First-principles data

(112) ω-RhCu2Al7 surface by DFT-r2SCAN => work function 4.21 eV
monoclinic Na4NiSb2O8 (No. 14) by r2SCAN+U (remark: the magnetic order is undecided) => net moment 0.13 μB per atom
hexagonal AlSe (No. 194) by AMSET without the carriers' screening of phonons (r2SCAN's bands fitted to HSE06's, with spin-orbit coupling) => share of polar phonons in the pure crystal's scattering of holes at 300 K 71 %, ratio of the best axis's peak power factor with holes at 300 K by AMSET to the worst axis's at that doping 7.2, peak power factor with holes at 300 K by AMSET along the best axis 13.4 μW/(cm K²), conductivity with 10¹⁹ holes per cm³ at 300 K by AMSET 57 S/cm, mobility with 10¹⁹ holes per cm³ at 300 K by AMSET 35 cm²/(V s)
tetragonal MnPt2Au (No. 123) by DFT-r2SCAN => shear modulus 69 GPa, Young's modulus 184 GPa
triclinic CaSi2O5 (No. 2) by DD-RSH-CAM => computed band gap 8.97 eV
trigonal SrZn2Sb2 (No. 164) by Meep, on r2SCAN => wire-grid extinction ratio at 365 nm 42.9 dB, wire-grid transmittance at 365 nm 62 %
YNiIn2 (Cmcm) by r2SCAN with the coupling to phonons => Sommerfeld coefficient γ in r2SCAN 4.77 mJ/(mol K²)
tetragonal WMo2O6 (No. 136) by DFT-HSE06 => largest atomic moment 1.37 μB, magnetisation 0.00 T
monoclinic InGa2P3 (No. 9) by r2SCAN+rVV10 => shear modulus 48 GPa, Young's modulus 121 GPa
tetragonal ZnCN2 (No. 122) by DFT-HSE06 => computed band gap 4.94 eV [observed: band gap = 4.32 eV (indirect gap)]
hexagonal WSi2 by DFT-PBEsol => shear modulus 158 GPa, Young's modulus 388 GPa [observed: WSi2 (I4/mmm): shear modulus = 204 GPa; WSi2 (tetragonal, I4/mmm): Young's modulus = 438 GPa]
monoclinic YZr4N4 (No. 12), spin-orbit: if heavy by DFT-r2SCAN => logarithmic mean energy of the phonons that couple in r2SCAN, with any correction for spin-orbit coupling 27.4 meV, London penetration depth without defects in r2SCAN, with any correction for spin-orbit coupling 67 nm, coherence length without defects in r2SCAN, with any correction for spin-orbit coupling 42 nm, spread of the superconducting gap over the Fermi surface in r2SCAN, with any correction for spin-orbit coupling 44 %, product of λ and the phonons' mean square energy in r2SCAN, with any correction for spin-orbit coupling 924 meV²
orthorhombic Sc5Co2In4 (No. 55) by Meep, on r2SCAN => wire-grid extinction ratio at 365 nm 28.3 dB, wire-grid transmittance at 365 nm 66 %
orthorhombic CaGaO(BO3) (No. 37) by DFT-r2SCAN => lattice thermal conductivity along a at 300 K by the Boltzmann equation in r2SCAN 3.31 W/(m K), lattice thermal conductivity along b at 300 K by the Boltzmann equation in r2SCAN 3.00 W/(m K), lattice thermal conductivity along c at 300 K by the Boltzmann equation in r2SCAN 4.07 W/(m K), free path beyond which half of the heat is carried at 300 K by the Boltzmann equation in r2SCAN 40.8 nm, mean lattice thermal conductivity with one isotope of each element at 300 K by the Boltzmann equation in r2SCAN 3.48 W/(m K), share of the heat-carrying phonons' scattering that is by four-phonon collisions at 300 K by the Boltzmann equation in r2SCAN 16.0 %
ZnSiAsP (I212121), temperature: 300, mass of: Si, mass: 72.6 by Boltzmann equation in the hybrid HSE06, with Si's mass set to 72.6 => mean lattice thermal conductivity at 300 K by the Boltzmann equation in HSE06, with one element's mass changed 22.29 W/(m K), lattice thermal conductivity in its best direction at 300 K by the Boltzmann equation in HSE06, with one element's mass changed 22.67 W/(m K), lattice thermal conductivity in its worst direction at 300 K by the Boltzmann equation in HSE06, with one element's mass changed 21.90 W/(m K), ratio of the best direction's lattice thermal conductivity to the worst's at 300 K by the Boltzmann equation in HSE06, with one element's mass changed 1.04, mean lattice thermal conductivity with one isotope of each element at 300 K by the Boltzmann equation in HSE06, with one element's mass changed 22.94 W/(m K), mean width of the phonons, as a share of their frequency, at 300 K by the Boltzmann equation in HSE06, with one element's mass changed 0.80 %
triclinic Ge4Se3S (No. 2) by r2SCAN's bands fitted to HSE06's (with spin-orbit coupling) => band gap of the bands used, in HSE06 with spin-orbit coupling 1.43 eV
trigonal Pr3Nd2N4 (No. 164) by rev-vdW-DF2 => energy of formation -1.32 eV per atom
rhombohedral CdCN2 (No. 166) by fully quasi-harmonic phonons in HSE06 (with r2SCAN's k-mesh correction) => mean linear thermal expansion at 300 K in the full quasi-harmonic approximation by HSE06 13.3 10⁻⁶/K
(001) orthorhombic TiV2C2 surface (No. 71) by DFT-r2SCAN => surface energy 3.04 J/m²
tetragonal Hf4In5Al (No. 83) by r2SCAN, from the Fermi surface => mean plasma frequency 3.70 eV
rhombohedral Sn3As2Te2S4 (No. 166) by r2SCAN+rVV10 => energy of formation -0.25 eV per atom
cubic Lu3In5O12 (No. 230) by DFT-r2SCAN => shear modulus 56 GPa, Young's modulus 150 GPa
orthorhombic ErSCl (No. 59) by HSE06+D3 => energy of formation -2.48 eV per atom
monoclinic HgSc2O4 (No. 12) by r2SCANh => computed least direct gap 3.42 eV, computed band gap with spin-orbit coupling 3.32 eV, density 6.74 g/cm³, energy above competing phases 95 meV/atom